First-principles data

Crystal; Symmetry; Theory; Volume [Å^3/atom]; measured
tetragonal CdHg3K4Rb4Te4; P4mm; r2SCAN+rVV10; 36.5; -
tetragonal Ru2AcP2; I4/mmm; r2SCAN; 18.8; -
Y2HfN2; P63/mmc; r2SCAN; 16.7; -
BaY2Sn2Se; Pmmn; r2SCAN+rVV10; 29.8; -
Zr4Ti7SbO24; P1; r2SCAN; 10.8; -
LiDyO2; R-3m; r2SCAN+rVV10; 12.1; LiDyO2 (P21/c): volume 13.18 Å³/atom (diffraction)
orthorhombic VCu2RbSeS3; Ama2; r2SCAN; 23.8; -
AgScS2; Pnma; r2SCAN; 20.0; -
Ac3BC2N; Cmcm; r2SCAN; 19.9; -
monoclinic Sc2BiSbO8; P2/c; r2SCAN+rVV10; 12.0; -
monoclinic AlGa2InO6; C2/c; r2SCAN+rVV10; 10.9; -
Sr7La5Os4O24; P1; r2SCAN; 14.8; -
tetragonal Ir4ReScCsGe2; P4/mmm; r2SCAN; 20.7; -
W2TeSe3; Pm; r2SCAN+rVV10; 22.4; -
tetragonal HgY26La4N30; P4/mmm; r2SCAN; 16.1; -
SrAg2GeS4; I222; r2SCAN+rVV10; 22.1; -
tetragonal NaGdZn6Ni8C32N32; I-4; r2SCAN; 18.6; -
tetragonal Be4Pt8Zr; I4/mmm; r2SCAN; 13.7; -
PbAs2O6; C2/c; r2SCAN; 16.0; -
triclinic Al11Cu12TlTe12S12; P1; B3LYP; 24.2; -
orthorhombic Li3PtOHS2; Immm; r2SCAN; 16.7; -
rhombohedral WNbCuO6; R3; HSE06; 12.0; -
triclinic TcBiO5; P-1; r2SCAN+rVV10; 15.7; -
Heusler MnPd2Ge; -; r2SCAN; 14.8; -
orthorhombic VCuNa2O4; Pmn21; r2SCAN; 13.2; -
rhombohedral Nb6Ba7O21; R-3m; r2SCAN+rVV10; 14.1; -
orthorhombic SiSe2; Ibam; r2SCAN+rVV10; 28.0; volume 28.25 Å³/atom (diffraction)
Cu2ZnAl3PS5; P-4; HSEsol; 18.7; -
orthorhombic Hg9Rh12Ru3Pr4B8; Cmmm; r2SCAN; 16.4; -
α′-V2NaO5; -; r2SCAN; 12.1; volume 12.12 Å³/atom (diffraction)
orthorhombic In2Se3; Fddd; r2SCAN+rVV10; 26.0; In2Se3 (R-3m): volume 27.85 Å³/atom (diffraction)
tetragonal AlKSi4Te10; I-4; r2SCAN; 44.9; -